Calculated properties

Pd3HgC (Pm-3m) by MACE-MPA-0 (machine-learned potential) → V/N 14.5 Å³ per atom
ilmenite-type zinc metagermanate, under an applied pressure of 1.5 GPa by rigid-ion Morse (force field) → V/N 9.7 Å³ per atom
NaLaZr2O6 (P4/mmm), under an applied pressure of 6 GPa by SevenNet-0 (machine-learned potential) → V/N 13.9 Å³ per atom
LiF (Fm-3m), +1% biaxial strain in the (001) plane by r2SCAN meta-GGA → V/N 8.3 Å³ per atom [experiment: unstrained LiF (Fm-3m): volume = 8.17 Å³/atom (diffraction)]
ZrSe3 (zirconium triselenide) (P2_1/m) by r²SCAN+D3(BJ) → V/N 24.0 Å³ per atom [experiment: volume = 23.74 Å³/atom (diffraction)]
rock-salt CsCl (Fm-3m) by PET-OMat-S (machine-learned potential) → V/N 44.4 Å³ per atom [experiment: volume = 43.24 Å³/atom (diffraction)]
Sc3InAlN5 (Cm) by r2SCAN meta-GGA → V/N 11.1 Å³ per atom
HfZr3O8 (Amm2) by SevenNet-0 (machine-learned potential) → V/N 11.6 Å³ per atom
Pt6GeSi2 (P-6), -1.5% biaxial strain parallel to (0001) by PET-OMat-S (machine-learned potential) → V/N 15.1 Å³ per atom
β-germanium nitride by DFT (PBE) → V/N 12.7 Å³ per atom
PbNb2O6 (lead metaniobate) (R3) by PET-OMAD-S (machine-learned potential) → V/N 13.6 Å³ per atom [experiment: PbNb2O6 (R3m): volume = 13.62 Å³/atom (diffraction)]
Ta2NiS5 (tantalum nickel sulfide) (Cmcm), -0.5% biaxial strain parallel to (010) by PET-OMAD-S+D3(BJ) (machine-learned potential) → V/N 17.5 Å³ per atom
face-centered cubic silver by DFT (PBEsol) → V/N 16.7 Å³ per atom [experiment: volume = 16.87 Å³/atom (diffraction)]
Ba2ScTaO6 (Pmm2) by DFT (PBE) → V/N 14.4 Å³ per atom
Zn2SSe (P3m1), uniaxial strain ∥ [11-20]: +0.75% by DFT (PBE) → V/N 22.0 Å³ per atom
Pb3Sn2O7 (I4/mmm), under an applied pressure of 10 GPa by DFT (PBEsol) → V/N 13.6 Å³ per atom
ZrMo3Si8 (C222) by DFT (PBEsol) → V/N 14.0 Å³ per atom
NiAg3 (I4/mmm) by DFT-LDA → V/N 14.5 Å³ per atom
CdSSe4 (Pmn21), -0.8% uniaxial strain along [100] by r²SCAN+D3(BJ) → V/N 31.7 Å³ per atom
enargite-type copper selenophosphate, +1% biaxial strain parallel to (100) by DFT (PBEsol) → V/N 20.2 Å³ per atom [experiment: unstrained Cu3PSe4 (Pmn21): volume = 20.45 Å³/atom (diffraction)]
PtCu2Al2 (R3m) by EAM (force field) (remark: doubtful: it relaxed to a cell whose proportions differ from the given one's by over 8%) → V/N 14.1 Å³ per atom
Al3GaSb2As2 (Pmm2) by SevenNet-l3i5 (machine-learned potential) → V/N 27.1 Å³ per atom
CaPdCoAs2 (I-4m2) by MACE-MPA-0 (machine-learned potential) → V/N 18.0 Å³ per atom
TiMo2 (Fmmm), +1.5% biaxial strain parallel to (010) by DFT (PBEsol) → V/N 15.6 Å³ per atom
LaLuO3 (lanthanum lutetium oxide) (P3m1) by PW91 → V/N 14.9 Å³ per atom
Si (silicon) (Ia-3) by vdW-DF-C09 → V/N 18.6 Å³ per atom [experiment: volume = 18.26 Å³/atom (diffraction)]
Pb2SnNb3O9 (P-3m1), uniaxial strain ∥ [11-20]: -2% by PET-OMAD-S (machine-learned potential) → V/N 13.1 Å³ per atom
Ni3Zn3GaSb (Amm2) by SevenNet-l3i5 (machine-learned potential) → V/N 14.1 Å³ per atom
Nb2S3Se (P3m1), at 1.5 GPa by PBE+D3(BJ) → V/N 18.8 Å³ per atom
SrIn2Se4 (Cccm) by r2SCAN meta-GGA → V/N 29.8 Å³ per atom
HfSSe (P3m1) by PBE+D3(BJ) → V/N 23.0 Å³ per atom
rutile germanium dioxide, uniaxial strain ∥ [001]: -3% by DFT (PBE) → V/N 9.6 Å³ per atom [experiment: unstrained GeO2 (P42/mnm): volume = 9.20 Å³/atom (diffraction)]